First-principles data

| Crystal | Symmetry | System | Theory | Result | experimental value |
|---|---|---|---|---|---|
| Br4Fe2O | #12 | transition: Néel | r2SCAN+U+rVV10 fit to orders | Curie-Weiss temperature by the fit to orders -969 K; magnon bandwidth by the fit to orders 77 meV; magnon speed by the fit to orders 24.0 km/s | - |
| Cl2CrF2Li2 | #43 | transition: Néel | r2SCAN+U fit to orders | Curie-Weiss temperature by the fit to orders -40 K; magnon bandwidth by the fit to orders 5 meV; magnon speed by the fit to orders 2.5 km/s | - |
| CoF3 | #65 | transition: Néel | r2SCAN+U fit to orders | Curie-Weiss temperature by the fit to orders -1000 K; magnon bandwidth by the fit to orders 114 meV; magnon speed by the fit to orders 38.2 km/s | - |
| MnTiO2F2 | I41md | transition: Néel | r2SCAN+U fit to orders | Curie-Weiss temperature by the fit to orders -14 K | - |
| Mn2O3 | #9 | transition: Curie | r2SCAN+U fit to orders | Curie-Weiss temperature by the fit to orders 241 K; magnon bandwidth by the fit to orders 68 meV; spin-wave stiffness by the fit to orders 56 meV Å² | Mn2O3 (phase not stated): Curie-Weiss temperature -176 K |
| ClCrSe | #156 | transition: Curie | r2SCAN+rVV10 fit to orders | Curie-Weiss temperature by the fit to orders 442 K; magnon bandwidth by the fit to orders 110 meV; spin-wave stiffness by the fit to orders 71 meV Å² | - |
| O3TiV | #161 | transition: Néel | r2SCAN+U fit to orders | Curie-Weiss temperature by the fit to orders -238 K; magnon bandwidth by the fit to orders 43 meV; magnon speed by the fit to orders 13.9 km/s | - |
| alpha-Mn3O4 | - | transition: Néel | r2SCAN+U fit to orders | Curie-Weiss temperature by the fit to orders -233 K | Curie-Weiss temperature -663 K (fitted between 500 and 600 K, from the magnetic susceptibility, on a polycrystal) |